Computed values

* Hf₂CdCs₂O₆ in I4/mmm, tetragonal: hybrid DFT (HSE06) atomic volume 18.0 A^3/atom
* dimanganese trisulfate in P2₁2₁2₁, orthorhombic: r2SCAN+U atomic volume 13.2 A^3/atom
* VPO4·H2O in C2/c: r2SCAN+rVV10 atomic volume 9.5 A^3/atom
* sodium triborate in C222₁, orthorhombic, spin polarization neglected: r2SCAN+rVV10 atomic volume 9.4 A^3/atom; vs expt.: NaB3O5 (P21/c): volume = 11.12 Å³/atom (diffraction)
* Al₆Tc in Cmcm, orthorhombic: DFT (r2SCAN) atomic volume 15.9 A^3/atom
* CoB in Pnma: DFT (r2SCAN) atomic volume 7.5 A^3/atom; vs expt.: volume = 7.86 Å³/atom (diffraction)
* palladous chloride in C2/m, monoclinic: r2SCAN+rVV10 atomic volume 22.8 A^3/atom; vs expt.: PdCl2 (Pnnm): volume = 23.33 Å³/atom (diffraction)
* GdBaAgTe₃ in Cmcm, orthorhombic: DFT (PBE) atomic volume 33.3 A^3/atom